Q: What does HSEsol give for a freestanding sheet of InSiTe3 (+3% in-plane biaxial strain)?
A: The calculated smallest direct gap is 1.429 eV and the hole mass (harmonic mean over directions) is 0.381 m_e.

Q: What does HSE06 hybrid DFT give for Cu3Ga3Se8Si in P-4?
A: The calculated band gap is 2.02 eV.

Q: What does HSE06 hybrid DFT give for ClFNa in I4/mmm?
A: The volume is 17.8 Å³ per atom.

Task: estimate the DFT (PBEsol) result for rock salt silver(I) chloride.
Answer: static dielectric constant 12.2
Experimentally, it has a static permittivity of 11.14 (290 K).

Task: estimate the SevenNet-l3i5+D3(BJ) (machine-learned potential) result for GeIn2O6Zn in P-3m1.
Answer: formation energy -1.28 eV per atom

Task: estimate the MACE-MPA-0 (machine-learned potential) result for Cu2MgO4Ti in I-4.
Answer: bulk modulus 108 GPa

Task: estimate the HSE06 hybrid DFT result for InSr in Cmcm.
Answer: volume 35.6 Å³ per atom

Q: What does GW (G0W0@PBEsol) give for GaAl4BP6 in Cm (+2% uniaxial strain along [010])?
A: The calculated band gap is 1.76 eV.

Task: estimate the PBEsol+DMFT result for BiCo2MgO6 in R3 (biaxially strained by -2% in the (0001) plane).
Answer: largest lasting moment of a d shell in the paramagnet 0.469 μB, largest instantaneous moment of a d shell 1.357 μB and mass enhancement of the quasiparticles 1.413

Task: estimate the WC result for magnesium telluride (MgTe) in F-43m (biaxially strained by +1% in the (110) plane).
Answer: volume 33.9 Å³ per atom
In experiments on unstrained MgTe (P63mc), the volume is 33.00 Å³/atom (diffraction).

Task: estimate the r2SCAN meta-GGA result for Hf2OZn in Cmcm.
Answer: density 12.21 g/cm³, mean distance to the nearest neighbour 2.308 Å, lattice constant a 3.166 Å, lattice constant b 17.52 Å, lattice constant c 4.298 Å and mean distance from the Hf site to its first shell of neighbours 2.284 Å

Task: estimate the HSE06 hybrid DFT result for CaInBr3 in R3m.
Answer: density 3.433 g/cm³, mean distance to the nearest neighbour 2.919 Å, lattice constant a 8.038 Å, lattice constant c 10.23 Å and mean distance from the Br site to its 3 nearest neighbours 2.974 Å

Task: estimate the r2SCAN meta-GGA result for Hf2FeN in R3m.
Answer: magnetic moment 0.32 μB per atom

Task: estimate the r2SCAN meta-GGA result for CdSbTi4 in P-6m2.
Answer: density of states within about 0.2 eV of the Fermi level 0.964 states/eV per atom

Q: What does DFT (PBEsol) give for AlMo5W4 in P4/mmm (lattice fixed to that of Ta5W4Al)?
A: The elastic constant C33 is 295.3 GPa, the elastic constant C44 is 71.05 GPa, the Poisson's ratio (Hill average) is 0.303, the longitudinal speed of sound in a polycrystal is 4.977 km/s, the transverse speed of sound in a polycrystal is 2.644 km/s and the elastic Debye temperature is 345.4 K.

Q: What does r2SCAN meta-GGA give for Ba2H2S in I4/mmm (lattice fixed to that of Ra2SH2)?
A: The onset of strong absorption (10 per μm) is 3.525 eV, the reflectance at 589 nm is 14.62 %, the refractive index at 589 nm is 2.238, the extinction coefficient at 589 nm is 0.000, the refractive index at 193 nm is 1.603 and the extinction coefficient at 193 nm is 1.506.

Q: What does mBJ give for KAgHgS2 in C2/m (+3% biaxial strain in the (010) plane) (remark: doubtful)?
A: The hole mass (harmonic mean over directions) is 0.723 m_e.

Q: What does DFT (PBEsol) give for Al2Cu4InS4ScSe4 in C2 (biaxially strained by +1% in the (100) plane)?
A: The electron effective mass is 0.15 electron masses.

Q: What does DFT (PBEsol) give for Dy2Ge2La2O in I4/mmm?
A: The formation energy is -1.47 eV per atom.

Q: What does GW (G0W0@PBEsol) give for HfTe in P4/nmm?
A: The calculated band gap is 0.00 eV.

Q: What does mTASK give for Mg8SeTe7 in Pmm2 (+4.5% strain along [010], no Poisson relaxation)?
A: The hole mass (harmonic mean over directions) is 0.623 m_e.

Q: What does MACE-MPA-0 (machine-learned potential) give for OsTa5 in Cmmm?
A: The lowest optical phonon at the zone centre (negative if imaginary) is 93.88 cm⁻¹.

Q: What does DFT (PBEsol) give for Cl3In2Na in Immm?
A: The static dielectric constant is 25.3.

Task: estimate the r2SCAN meta-GGA result for AlCuHg2Se4 in Cm.
Answer: volume 25.4 Å³ per atom